Computed values

RS-DDH+SOC gives Fr2NaGaF6 [Fm-3m] a calculated energy band gap of 9.33 eV. MACE-MPA-0 (machine-learned potential) gives Cu₃CdZn₂S₆ [P3m1] a ΔHf of -0.43 eV per atom. GGA-PBEsol predicts that Mn₂P (dimanganese phosphide) [I4/mcm] has a density of states N(E) averaged over approximately EF ± 0.2 eV of 1.188 states/eV per atom, a GH of 102.0 GPa, a polycrystalline Young's modulus (Hill) of 271.5 GPa, a stiffness matrix element C11 of 452.2 GPa, a stiffness matrix element C12 of 234.9 GPa and a stiffness matrix element C13 of 198.9 GPa. HISS+SOC gives Zr₃ScCd₄ [I4mm] a density of states N(E) averaged over approximately EF ± 0.2 eV of 0.309 states/eV per atom. mBEEF gives HgZnSn₂Sb₄ [I4̄] (remark: doubtful: it includes the strain energy of another functional's geometry) a ΔHf of -0.06 eV per atom. rSCAN predicts that ZrCu₆Al [P4/mmm] (on the lattice of ZrNi6Al) has a density of states N(E) averaged over approximately EF ± 0.2 eV of 0.487 states/eV per atom. GFN1-xTB (tight binding) predicts that Si5CGe4 [R3m] (-3% uniaxial strain along [0001], other dimensions held) has a density of states N(E) averaged over approximately EF ± 0.2 eV of 0.055 states/eV per atom, a ΔE vs. the undeformed cell of 11.12 meV atom⁻¹ and a uniaxial stress (tension positive) of -5.914 GPa. MS-PBEl predicts that CdSnSe [P3m1] has a density of states N(E) averaged over approximately EF ± 0.2 eV of 0.329 states/eV per atom and an avg. Fermi velocity vF of 7.711 10⁵ m/s. SevenNet-l3i5 (machine-learned potential) gives Ti₄Cr [I4/m] a lowest optical-branch frequency at the BZ center (negative for an imaginary mode) of 77.43 cm^-1. r2SCAN+rVV10 gives MnAu₂ [I4/mmm] (on the lattice of TiAu2) a density of states N(E) averaged over approximately EF ± 0.2 eV of 0.328 states/eV per atom, an avg. Fermi velocity vF of 8.478 10⁵ m/s, an electron spin polarization in an energy window around EF of -14.87 % and a maximum spin magnetic moment on a single atom of 4.212 Bohr magnetons. When unstrained MnAu2 (tetragonal, I4/mmm) is measured, the ordered moment is 3.04 μB (for Mn, 290 K). r2SCAN+D3(BJ) predicts that CoAsO₄ [C2/m] (at 2 GPa) (remark: without LO-TO splitting) has a highest Γ-point phonon frequency of 695 cm^-1. r²SCAN predicts that B₂PSb [R3m] (+1.5% biaxial strain in the (0001) plane) has an out-of-plane strain normal to (0001) of -0.342 %. r²SCAN predicts that NbZrAg [I4mm] has an atomic volume of 19.2 Å³ per atom. r²SCAN predicts that BaEuRu₂Ir₂Ge₄ [C222] has a ΔHf of -0.65 eV per atom. PET-OMat-S (machine-learned potential) gives TiSi₂C₃ [P3m1] (-1% uniaxial strain along [0001]) an atomic volume of 11.4 Å³ per atom. GGA-PBEsol predicts that Ir2In2B [C2/m] has an atomic volume of 15.7 Å³ per atom. SevenNet-l3i5 (machine-learned potential) gives AlH₃ (aluminum trihydride) [Immm] (remark: doubtful: it includes the strain energy of another functional's geometry) a ΔHf of 0.01 eV per atom. As measured, AlH3 (R-3c) has a formation enthalpy of -2.7 kcal/mol (298 K). DFT-LDA gives InAl3P2Sb2 [Amm2] a GH of 33.64 GPa, a polycrystalline Young's modulus (Hill) of 86.37 GPa, a highest Γ-point phonon frequency of the simulation cell of 380.8 cm^-1, a Poisson's ratio (Voigt–Reuss–Hill average) of 0.284, a Vickers hardness (empirical model) of 5.080 GPa and a vL (polycrystal) of 5.183 km s⁻¹. HSE12s predicts that Ir₃PtAl₄ [Pmmm] has a calculated energy band gap of 0.00 eV. GGA-PBEsol predicts that SrMgAl₄ [P6/mmm] has a density of states N(E) averaged over approximately EF ± 0.2 eV of 0.515 states/eV per atom. r²SCAN gives YBiS₃ [P2₁/m] a highest Γ-point phonon frequency of the simulation cell of 317.8 cm^-1. GGA-PBEsol predicts that Mn₂Ge [P6₃/mmc] (+0.5% biaxial strain in the (0001) plane) has an atomic volume of 12.2 Å³ per atom. B3PW91 gives In₃Ga₂P₂Sb₃ [R3m] (remark: doubtful: the run may have ended in a false, metastable or unconverged electronic or spin state) a calculated minimum direct energy gap of 0.469 eV. HSE gives Nb₆PtAg [Pm3̄] a density of states N(E) averaged over approximately EF ± 0.2 eV of 0.863 states/eV per atom. HSE predicts that GaAlB₂P₄ [Pm] has a calculated energy band gap of 1.16 eV. MACE-MPA-0 (machine-learned potential) predicts that PtAg₂Cu₄ [I4/mmm] has an atomic volume of 15.8 Å³ per atom. PET-OMat-S (machine-learned potential) gives orthorhombic cadmium diphosphide (-1.2% biaxial strain in the (001) plane) (remark: without LO-TO splitting) a highest Γ-point phonon frequency of 454 cm^-1. In the lab, unstrained CdP2 (P43212) shows a highest zone-centre phonon of 465.7 cm⁻¹ (single crystal, infrared reflectance). DD-RSH-CAM gives rocksalt magnesium monoxide (+0.75% uniaxial strain along [111]) a calculated minimum direct energy gap of 8.404 eV. Experiment gives unstrained MgO (Fm-3m) a band gap of 7.77 eV. r2SCAN+D3(BJ)-ATM predicts that Zn₆TiO₈ [Fm3̄m] has a mean clamped-ion dielectric constant of 4.704, a static refractive index n(0) averaged over directions of 2.169 and a birefringence (ne − no) of 0.000. HSE gives NaBO2 [Cmc21] a lattice parameter a of 4.090 Å, a b-axis lattice constant of 11.56 Å, a lattice parameter c of 4.458 Å, a mass density of 2.074 g/cm3, a mean distance to the closest neighbouring atom of 1.580 Å and a distance from sodium to the closest atom in its first coordination shell of 2.280 Å. Measurements on NaBO2 (R-3c) find a density of 2464 kg/m³ (298 K). GW (G0W0@HSE06) predicts that α-silver gallate [R3̄m] (+2% uniaxial strain along [11-20]) has a calculated energy band gap of 2.38 eV. In experiments on unstrained AgGaO2 (R-3m), the optical gap is 2.4 eV (powder, optical onset). HSE predicts that KAgAlF₆ [C2] (remark: without LO-TO splitting) has a highest Γ-point phonon frequency of 617 cm^-1.